Formula & Space group & System & Functional & Remark & Result & experimental value \\
\hline
tetragonal bismuth titanate & - & - & rev-vdW-DF2 & - & mean atomic volume 12.6 Å³ per atom & Bi4Ti3O12 (Fmmm): volume 12.97 Å³/atom (diffraction) \\
La$_2$MoO$_2$ & I4/mmm, #139 & - & v2-sregTM & doubtful: a missing or small moment may come from starting with too little spin, or none & mean density of states in a window of roughly ±0.2 eV centred on E$_F$ 1.257 states/eV per atom & - \\
ordered Mg$_{0.5}$Cd$_{0.5}$S$_{0.5}$Te$_{0.25}$Se$_{0.25}$ & Pm, #6 & - & DFT-LDA & - & mean atomic volume 25.8 Å³ per atom & - \\
iron (Fe) & Fm$\bar{3}$m, #225 & +0.5% uniaxial strain along [111] & WC & doubtful: differences from other cells or methods may come from unequal k-meshes, smearings or other settings & total magnetic moment per atom 0.38 Bohr magnetons per atom & unstrained Fe (phase not stated): saturation moment per atom 2.2 μB (300 K, bulk value) \\
TaMo$_8$ & I4/mmm, #139 & at 3 GPa & MACE-MPA-0 (machine-learned potential) & - & mean atomic volume 15.8 Å³ per atom & - \\
Ta$_2$FeIr$_2$NiZn$_2$ & P$\bar{4}$m2, #115 & - & PET-OMat-S (machine-learned potential) & - & bulk elastic modulus 216 GPa & - \\
CdCr2SnO6 & R3 & - & DD-RSH-CAM & - & calculated band gap E$_g$ 4.36 eV & - \\
double perovskite LiBa$_2$O$_6$I & - & - & DFT-LDA & - & calculated band gap E$_g$ 1.42 eV & - \\
ScBiS$_3$ & R3c, #161 & -2% biaxial strain in the (0001) plane & B3LYP & - & calculated direct band gap 2.727 eV & - \\
YInN$_2$ & C2/m, #12 & - & r2SCAN meta-GGA & - & E$_f$ -0.99 eV/atom & - \\
Sr2SnAs2 & Immm & - & HSE06 hybrid DFT & - & calculated band gap E$_g$ 0.00 eV & - \\
PbGeGa2F10 & C2 & - & HSE06+BSE & - & BSE refractive index at 589 nm 1.798 & - \\
K2InYI6 & R3 & - & PET-OMAD-S (machine-learned potential) & without LO-TO splitting & top zone-centre optical mode 148 cm⁻¹ & - \\
BaSrCa4P2Bi2 & I4mm & - & WC & - & calculated direct band gap 1.056 eV & - \\
Ti$_2$Ir$_3$CuSi$_4$ & P$\bar{4}$m2, #115 & - & HSE06 hybrid DFT & - & bulk elastic modulus 192 GPa & - \\
silica (SiO$_2$) & I4$_1$/amd, #141 & -0.5% uniaxial strain along [100] & DD-RSH-CAM & - & calculated band gap E$_g$ 11.82 eV & unstrained SiO2 (quartz, P3121): band gap 9.0 eV (approximate) \\